Formula; Symmetry; System; experiment; Method; Remark; Result
hexagonal NbW4RuC6; P-6m2, hexagonal; -; -; PBEsol; without LO-TO splitting; top optical phonon 750 cm-1
Co2NiGe3; C2/m; -; -; LDA; doubtful: it includes the strain energy of another functional's geometry; energy of formation -0.04 eV/atom
monoclinic Ca2SnF8; C2/m, monoclinic; -; -; HSE06; -; calculated smallest direct gap 7.168 eV
AuGaO2; P63/mmc; -; -; r²SCAN; doubtful; lowest optical phonon at the zone centre (negative if imaginary) 47.54 cm⁻¹
MnFe2Al3; P4/mmm; -; -; PBEsol; -; volume 11.8 Å³/atom
tetragonal Al4NP2Sb; P-4m2, tetragonal; biaxial ε∥ = +1.6%, (110) plane; -; r²SCAN; -; volume 19.5 Å³/atom
orthorhombic VRuPtAu; Pmmm, orthorhombic; biaxially strained by +3% in the (100) plane, cell otherwise fixed; -; r²SCAN+D3(BJ)-ATM; doubtful; net moment 0.06 μB/atom
tetragonal Hf2Bi; I4/mmm, tetragonal; -; -; r²SCAN; -; lowest optical phonon at the zone centre (negative if imaginary) 56.06 cm⁻¹
monoclinic CaPbSn2Te4; P2/m, monoclinic; -; -; vdW-DF-cx; doubtful: it includes the strain energy of another functional's geometry; energy of formation -0.65 eV/atom
ZnSiO3; Ibam; -; ZnSiO3 (C2/c): volume 11.05 Å³/atom (diffraction); MACE-MPA-0 (machine-learned potential); -; volume 14.5 Å³/atom
orthorhombic Ti6Mn3TlIn2; Cmmm, orthorhombic; -; -; r²SCAN; -; density of states within about 0.4 eV of the Fermi level 0.534 states/eV per atom
tetragonal SrHN; I4mm, tetragonal; -; -; r²SCANh; -; volume 14.3 Å³/atom
W2P3; P-6m2; -; -; WC; -; density of states within about 0.2 eV of the Fermi level 0.246 states/eV per atom
monoclinic LiHgBr3; C2/m, monoclinic; biaxial ε∥ = +1%, (001) plane; -; r²SCAN+D3(BJ); -; "energy relative to the unstrained cell 0.461 meV/atom; mean in-plane stress, positive in tension 0.257 GPa"
tetragonal MgMoRh2; P4/mmm, tetragonal; -; -; r²SCAN; without LO-TO splitting; top optical phonon 295 cm-1
ScRuCo2C; P4/mmm; +2% biaxial strain in the (001) plane; -; HSE06; -; net moment 0.52 μB/atom